## Ga5AlN6 (space group R3)
PET-OMat-S (machine-learned potential) results
elastic tensor component C44: 99.70 GPa
Poisson's ratio (Voigt–Reuss–Hill average): 0.227
empirical Vickers hardness estimate: 17.30 GPa
longitudinal wave velocity of the polycrystalline aggregate: 7.678 km s⁻¹
transverse wave speed cT in a polycrystalline solid: 4.563 km s⁻¹
Debye temperature derived from elastic moduli: 665.3 K

## Ge3Si3P8 (space group P-6)
PET-OMat-S (machine-learned potential) results
elastic tensor component C44: 28.62 GPa

## beta-Si3N4 (space group P6_3/m, no. 176), started as P63
PET-OMAD-S (machine-learned potential) results
elastic tensor component C44: 83.70 GPa
energy relative to the P63/m phase: 0.00 meV atom⁻¹
measured: C44 = 108 GPa (single crystal, Brillouin scattering)

## ZnHgSTe (space group R3m, no. 160)
DFT (PBE) results
remark: doubtful
elastic tensor component C44: 15.53 GPa
Poisson's ratio (Voigt–Reuss–Hill average): 0.325
longitudinal wave velocity of the polycrystalline aggregate: 3.359 km s⁻¹
transverse wave speed cT in a polycrystalline solid: 1.709 km s⁻¹
Debye temperature derived from elastic moduli: 186.8 K

## In2GaPAs2 (space group P3m1, no. 156)
PET-OMAD-S (machine-learned potential) results
elastic tensor component C44: 24.53 GPa
Poisson's ratio (Voigt–Reuss–Hill average): 0.296
empirical Vickers hardness estimate: 4.237 GPa
longitudinal wave velocity of the polycrystalline aggregate: 4.306 km s⁻¹
transverse wave speed cT in a polycrystalline solid: 2.320 km s⁻¹
Debye temperature derived from elastic moduli: 262.0 K

## ScHfC2 (space group R-3m, no. 166)
SevenNet-0 (machine-learned potential) results
elastic tensor component C44: 135.8 GPa
Poisson's ratio (Voigt–Reuss–Hill average): 0.258
longitudinal wave velocity of the polycrystalline aggregate: 6.912 km s⁻¹
transverse wave speed cT in a polycrystalline solid: 3.947 km s⁻¹
Debye temperature derived from elastic moduli: 557.7 K

## K3Cl2I (space group P-6m2)
MACE-MPA-0 (machine-learned potential) results
elastic tensor component C44: 7.36 GPa

## ordered Hf0.5Ti0.5N (space group P-6m2, no. 187)
PET-OMAD-S (machine-learned potential) results
elastic tensor component C44: 120.8 GPa
Poisson's ratio (Voigt–Reuss–Hill average): 0.245
longitudinal wave velocity of the polycrystalline aggregate: 6.583 km s⁻¹
transverse wave speed cT in a polycrystalline solid: 3.828 km s⁻¹
Debye temperature derived from elastic moduli: 580.4 K

## InCuSc2O4 (space group P-6m2, no. 187)
DFT (PBE) results
elastic tensor component C44: 28.11 GPa
Poisson's ratio (Voigt–Reuss–Hill average): 0.308
longitudinal wave velocity of the polycrystalline aggregate: 6.214 km s⁻¹
transverse wave speed cT in a polycrystalline solid: 3.276 km s⁻¹
Debye temperature derived from elastic moduli: 453.8 K

## Lu2RuFeSi2 (space group P-4m2, no. 115)
PET-OMat-S (machine-learned potential) results
elastic tensor component C44: 50.71 GPa

## GaAl2BAs4 (space group P3m1, no. 156)
PET-MAD-S 1.6 (machine-learned potential) results
elastic tensor component C44: 41.45 GPa

## rock-salt TaC
DFT (PBEsol) results
elastic tensor component C44: 181.9 GPa
measured: C44 = 153 GPa (B1, single crystal, ultrasonics)

## L12 Cu3Al (space group Pm-3m)
DFT (PBEsol) results
elastic tensor component C44: 100.6 GPa
Poisson's ratio (Voigt–Reuss–Hill average): 0.348

## CoAgAl2 (space group P4/mmm, no. 123)
MACE-MPA-0 (machine-learned potential) results
elastic tensor component C44: 62.71 GPa
Poisson's ratio (Voigt–Reuss–Hill average): 0.334
longitudinal wave velocity of the polycrystalline aggregate: 5.628 km s⁻¹
transverse wave speed cT in a polycrystalline solid: 2.811 km s⁻¹
Debye temperature derived from elastic moduli: 391.4 K

## ordered GeS0.25Se0.75 (space group P4/mmm, no. 123)
PET-OMAD-S (machine-learned potential) results
elastic tensor component C44: 15.29 GPa
Poisson's ratio (Voigt–Reuss–Hill average): 0.288
longitudinal wave velocity of the polycrystalline aggregate: 4.369 km s⁻¹
transverse wave speed cT in a polycrystalline solid: 2.384 km s⁻¹
Debye temperature derived from elastic moduli: 287.4 K

## Al4SbAs2P (space group P-42m)
PET-OMat-S (machine-learned potential) results
elastic tensor component C44: 47.35 GPa
Poisson's ratio (Voigt–Reuss–Hill average): 0.261
empirical Vickers hardness estimate: 5.505 GPa
longitudinal wave velocity of the polycrystalline aggregate: 5.681 km s⁻¹
transverse wave speed cT in a polycrystalline solid: 3.231 km s⁻¹
Debye temperature derived from elastic moduli: 368.7 K

## ordered Al0.75Ga0.25H3 (space group R-3m, no. 166)
SevenNet-0 (machine-learned potential) results
elastic tensor component C44: 17.18 GPa
Poisson's ratio (Voigt–Reuss–Hill average): 0.189
longitudinal wave velocity of the polycrystalline aggregate: 6.100 km s⁻¹
transverse wave speed cT in a polycrystalline solid: 3.779 km s⁻¹
Debye temperature derived from elastic moduli: 545.0 K

## hexagonal-diamond Ge (space group P63/mmc)
DFT-LDA results
elastic tensor component C44: 43.65 GPa

## 4H-C
GFN1-xTB (tight binding) results
elastic tensor component C44: 454.7 GPa
Poisson's ratio (Voigt–Reuss–Hill average): 0.135
empirical Vickers hardness estimate: 77.15 GPa
longitudinal wave velocity of the polycrystalline aggregate: 18.39 km s⁻¹
transverse wave speed cT in a polycrystalline solid: 11.95 km s⁻¹
Debye temperature derived from elastic moduli: 2200 K
measured: C (cubic, Fd-3m): transverse speed of sound = 12.304 km/s (0 K); C (diamond): Debye temperature = 2230 K (calorimetric, from low-temperature T^3 law); C (diamond, Fd-3m): Poisson's ratio = 0.07 (CVD), hardness = 8000 kgf/mm², longitudinal speed of sound = 18240 m/s

## MgCdZn2O4 (space group P3m1)
MACE-MPA-0 (machine-learned potential) results
elastic tensor component C44: 26.65 GPa
Poisson's ratio (Voigt–Reuss–Hill average): 0.366
longitudinal wave velocity of the polycrystalline aggregate: 5.468 km s⁻¹
transverse wave speed cT in a polycrystalline solid: 2.514 km s⁻¹
Debye temperature derived from elastic moduli: 354.9 K

## B2 MgAg
r2SCAN meta-GGA results
elastic tensor component C44: 55.05 GPa
measured: C44 = 48 GPa (B2, single crystal, 298 K)

## ordered Cd0.5Zn0.5Se (space group P3m1, no. 156)
PET-OMat-S (machine-learned potential) results
elastic tensor component C44: 17.27 GPa

## TaNbWC3 (space group P3m1, no. 156)
PET-OMat-S (machine-learned potential) results
elastic tensor component C44: 208.7 GPa
Poisson's ratio (Voigt–Reuss–Hill average): 0.285
longitudinal wave velocity of the polycrystalline aggregate: 6.634 km s⁻¹
transverse wave speed cT in a polycrystalline solid: 3.636 km s⁻¹
Debye temperature derived from elastic moduli: 541.9 K

## Zn2GaAl3O8 (space group R-3m)
SevenNet-0 (machine-learned potential) results
elastic tensor component C44: 70.27 GPa